DFT results

Task: estimate the DFT-r2SCAN result for an Ag-on-Pt substitution in filled skutterudite BaPt4Ge12 (1-in-8 replacement).
Answer: density of states N(E) averaged over approximately E_F ± 0.4 eV 0.455 states/eV per atom

Task: estimate the DFT-HSE06 result for Bi substituting for Pt in A15 Mo3Pt (Pm-3n) (1 in 8).
Answer: density of states N(E) averaged over approximately E_F ± 0.4 eV 0.736 states/eV per atom

Task: estimate the DFT-HSE06 result for a neutral Zr-on-Al antisite defect in tetragonal ZrTa2Al4 (I4/mmm) (simulation box of 28 atoms).
Answer: density of states N(E) averaged over approximately E_F ± 0.4 eV 0.387 states/eV per atom

Task: estimate the optB88-vdW result for a Pt-on-Pd substitution (next to 4 Ag, 2 Nb and 6 Pd) in tetragonal NbPd5Ag2 (I4/mmm) (1-in-20 replacement).
Answer: density of states N(E) averaged over approximately E_F ± 0.4 eV 0.497 states/eV per atom

Q: What does SCAN+rVV10 give for the neutral Au vacancy (next to 4 Au, 3 Cu and 5 Pd) in monoclinic Pd3Au4Cu (C2/m) (simulation box of 32 atoms) (remark: doubtful: the average over energy may be far from the value at the Fermi level itself, and can even change the other way)?
A: The density of states N(E) averaged over approximately E_F ± 0.4 eV is 0.622 states/eV per atom.

Q: What does DFT-r2SCAN give for cubic VPd3 (Pm-3m) (remark: not the ground state)?
A: The density of states N(E) averaged over approximately E_F ± 0.4 eV is 0.929 states/eV per atom, the spin polarisation of the electronic states near the Fermi level is 54.15 %, the G_VRH is 62.87 GPa, the Young's modulus (Voigt–Reuss–Hill average) is 167.4 GPa, the second-order elastic constant C11 is 197.7 GPa and the second-order elastic constant C12 is 149.5 GPa.
Experimentally, VPd3 (I4/mmm) has a shear modulus of 75.5 GPa (ultrasonic sound velocities at 10 MHz).

Q: What does BEEF-vdW give for an Au-on-Ru substitution in CsCl-type ruthenium monosilicide (Pm-3m) (1-in-16 replacement)?
A: The density of states N(E) averaged over approximately E_F ± 0.4 eV is 0.347 states/eV per atom.

Task: estimate the rVV10 result for cubic Pt3In7 (Im-3m).
Answer: density of states N(E) averaged over approximately E_F ± 0.4 eV 0.251 states/eV per atom

Task: estimate the DFT-HSE06 result for Bi substituting for Nb in Ca5NbN4F2 (Amm2) (1 in 4) (remark: doubtful: the cells may differ in a second way, such as a distortion that only some of them made, so their differences needn't come from the stated change).
Answer: density of states N(E) averaged over approximately E_F ± 0.4 eV 0.108 states/eV per atom

Task: estimate the DFT-r2SCAN result for Pd5AuCu2 (I4/mmm).
Answer: density of states N(E) averaged over approximately E_F ± 0.4 eV 0.817 states/eV per atom

Task: estimate the DFT (LDA) result for the neutral Al vacancy in tetragonal TiGaAl (I41/amd) (simulation box of 24 atoms).
Answer: density of states N(E) averaged over approximately E_F ± 0.4 eV 0.516 states/eV per atom

Q: What does DFT-PBEsol give for C substituting for P in Ni2PO5 (Fddd) (1 in 4)?
A: The density of states N(E) averaged over approximately E_F ± 0.4 eV is 0.428 states/eV per atom, the total spin moment m_s of the cell is 0.003 μB and the largest local spin magnetic moment μ_spin is 1.127 μB.